When SnBaO3 (Pm-3m) is measured, the volume is 13.87 Å³/atom (diffraction). According to DFT-PBE, cubic SnBaO3 (Pm-3m) (started as P4mm) has an atomic volume of 14.5 Å^3/atom.
According to DFT-PBEsol, AlCoPd2 (P3m1) (at 2.5 GPa) has an atomic volume of 13.3 Å^3/atom.
According to DFT-PBEsol, Ti2HfN3 (P-3m1) (-1% uniaxial strain along [0001]) has an atomic volume of 10.0 Å^3/atom.
When ZnTe (F-43m) is measured, the volume is 28.08 Å³/atom (diffraction). At the WC level, ZnTe (R3m) shows an atomic volume of 29.0 Å^3/atom.
At the optB88-vdW level, MoW3S8 (Imm2) (-1% uniaxial strain along [100]) shows an atomic volume of 18.2 Å^3/atom.
According to DFT-PBE, Pb4SSe2Te (R3m) (-0.5% biaxial strain in the (0001) plane) has an atomic volume of 30.4 Å^3/atom.
At the r2SCAN+rVV10 level, NbHf3O8 (Pm-3m) shows an atomic volume of 10.5 Å^3/atom.
Experimentally, LaP3O9 (C2221) has a volume of 13.90 Å³/atom (diffraction). At the SevenNet-l3i5 (machine-learned potential) level, LaP3O9 (C2221) shows an atomic volume of 14.4 Å^3/atom.
At the MACE-MPA-0 (machine-learned potential) level, Pd2Co5 (C2/m) (-1.5% biaxial strain in the (100) plane) shows an atomic volume of 12.1 Å^3/atom.
According to PET-OMat-S (machine-learned potential), HgCd2MgTe4 (Pm) has an atomic volume of 36.0 Å^3/atom.
At the DFT-PBE level, CuHgH2O2 (P-4m2) shows an atomic volume of 11.6 Å^3/atom.
Measurements on NbN (P-6m2) at ambient pressure find a volume of 10.44 Å³/atom (diffraction). According to MACE-MPA-0 (machine-learned potential), WC-type NbN (P-6m2) (at 12 GPa) has an atomic volume of 10.6 Å^3/atom.